At the PBEsol level, HfO3Zn (I4/mcm) shows a volume of 12.0 Å³/atom.

According to r2SCAN, B11 TiAg (P4/nmm) (+0.8% uniaxial strain along [110]) has a volume of 17.2 Å³/atom. Experiment gives unstrained TiAg (P4/mmm) a volume of 17.17 Å³/atom (diffraction).